Simulation summary

ordered Ba0.5Ca0.5TiO3 (space group P4/mmm)
functional: PBEsol
calculated VBM–CBM gap: 1.8 eV

K5Sr2As3 (space group I4/mmm)
functional: LDA
formation energy: -0.7 eV atom⁻¹

Nb5C6 (space group P63/mcm)
functional: PBE
density of states N(E) averaged over approximately EF ± 0.4 eV: 0.328 states/eV per atom

full-Heusler NbFe2Al, -1.5% biaxial strain parallel to (001)
functional: PET-OMat-S (machine-learned potential)
cell volume per atom: 13 Å³ per atom

Nb2Ti3N5 (space group I4/mmm), +1% uniaxial strain along [100]
functional: r²SCAN
lattice parameter c: 21.54 Å
mass per unit volume: 6.566 g/cm^3
average nearest-neighbor distance: 2.131 Å
min. N–1NN distance: 2.083 Å
distance from N to its farthest first-shell neighbor: 2.180 Å
average lateral strain: -0.265 %

Ta2Nb3MoC6 (space group P3m1), -2% biaxial strain parallel to (11-20)
functional: r²SCAN
density of states N(E) averaged over approximately EF ± 0.4 eV: 0.345 states/eV per atom

MoCrSb4 (space group P2/m), -1.5% biaxial strain parallel to (001)
functional: PBEsol
distance from Cr to its farthest first-shell neighbor: 2.689 Å
perpendicular strain ε⊥ along the (001) normal: 1.066 %

Ge5Si3 (space group R3m)
functional: GFN1-xTB (tight binding)
CBM effective mass: 0.29 m₀

praseodymium cuprate (Pr2CuO4) (space group I4/mmm)
functional: MACE-MPA-0 (machine-learned potential)
cell volume per atom: 14 Å³ per atom
expt.: volume = 13.69 Å³/atom (diffraction)

CoPd (space group R-3m), [0001] axis strained uniaxially by +1.5%
functional: PET-OMat-S (machine-learned potential)
strain energy: 2.432 meV atom⁻¹
uniaxial stress (tension positive): 3.842 GPa

defect chalcopyrite cadmium gallium selenide (space group I-4), +3% biaxial strain parallel to (001)
functional: mBJ
calculated VBM–CBM gap: 2.4 eV
expt.: unstrained CdGa2Se4 (defect chalcopyrite, I-4): band gap = 2.43 eV (298 K)

MgSiAs2O8 (space group Amm2)
functional: mBJ
remark: doubtful
directional harmonic mean hole mass ⟨1/mh*⟩⁻¹: 3.663 m₀

Ca2Ni6P5 (space group I4/mmm)
functional: PBEsol
length of lattice vector a: 3.825 Å
lattice parameter c: 23.59 Å
mass per unit volume: 5.649 g/cm^3
average nearest-neighbor distance: 2.352 Å
min. Ca–1NN distance: 2.929 Å
distance from Ca to its farthest first-shell neighbor: 3.012 Å

CsCl-type VFe, -1% biaxial strain parallel to (001)
functional: PBEsol
density of states N(E) averaged over approximately EF ± 0.2 eV: 1.338 states/eV per atom
mean Fermi velocity ⟨vF⟩: 2.779 10⁵ m/s
spin polarization around the Fermi energy: 61.76 %
largest on-site spin moment: 0.893 μB
strain energy: 1.374 meV atom⁻¹
mean in-plane stress (negative in compression): -1.999 GPa
expt.: unstrained VFe (Pm-3m): ordered moment = 0.91 μB (for Fe, ordered alloy, average Fe moment)

dicobalt silicide (Co2Si) (space group P-62m), 5 GPa
functional: PBEsol
cell volume per atom: 11 Å³ per atom
expt.: Co2Si (Pnma) at ambient pressure: volume = 10.89 Å³/atom (diffraction)

Pb3Ge2Si (space group P3m1), 1 GPa
functional: PBE
relative volume change: -2.497 %

As, sheet, +3% uniaxial strain in its plane, at right angles to a shortest lattice vector
functional: HSE06
calculated VBM–CBM gap: 0.9 eV

HAuO2 (space group Pa-3)
functional: PBEsol
mass per unit volume: 10.29 g/cm^3
average nearest-neighbor distance: 1.460 Å
length of lattice vector a: 5.295 Å
average of the 6 shortest interatomic distances from the Au site: 2.184 Å

In4BSc3N8 (space group P3m1)
functional: r²SCAN
CBM effective mass: 0.19 m₀

Y2CoGa8 (space group P4/mmm)
functional: PBE
total magnetic moment per atom: 0.0 μB/atom

TiZrGe (space group Cmcm)
functional: PBE
formation energy: -0.6 eV atom⁻¹

Ge7Si5 (space group P3m1)
functional: PET-OMat-S (machine-learned potential)
min. optical phonon freq. at Γ (imag. as negative): 45.22 cm^-1

PdSb2 (space group Pa-3), -3% uniaxial strain along [110]
functional: PBEsol
cell volume per atom: 22 Å³ per atom
expt.: unstrained PdSb2 (Pa-3): volume = 22.51 Å³/atom (diffraction)

K2Co3SnF12 (space group R-3m)
functional: PBE+U
formation energy: -2.6 eV atom⁻¹

ordered Mo0.25W0.75Se2, sheet, +3% equibiaxial in-plane strain
functional: PBE
calculated VBM–CBM gap: 1.1 eV

AsAlO3 (space group R3m), at 1.5 GPa
functional: PBEsol+D3(BJ)
CBM effective mass: 0.65 m₀

Mo6InS8 (space group R-3), -0.75% biaxial strain parallel to (0001)
functional: r²SCAN
remark: doubtful
density of states N(E) averaged over approximately EF ± 0.4 eV: 0.459 states/eV per atom

PNbSe4 (space group Cmmm)
functional: PBE
formation energy: -0.2 eV atom⁻¹

rutile SnO2 (space group P42/mnm)
functional: r²SCAN
remark: doubtful: it includes the strain energy of another functional's geometry
energy relative to the Pa-3 phase: -97.79 meV atom⁻¹

ordered Na0.5Li0.5NbO3 (space group R3), under biaxial strain of +2% in the (11-20) plane, other dimensions fixed
functional: PBEsol
CBM effective mass: 1.05 m₀

ordered CdS0.5Se0.5 (space group P4/mmm), 2 GPa
functional: LDA
cell volume per atom: 20 Å³ per atom

ordered W0.5Mo0.5S0.5Te1.5 (space group P3m1), [1-100] axis strained uniaxially by +1%
functional: rVV10
calculated VBM–CBM gap: 0.3 eV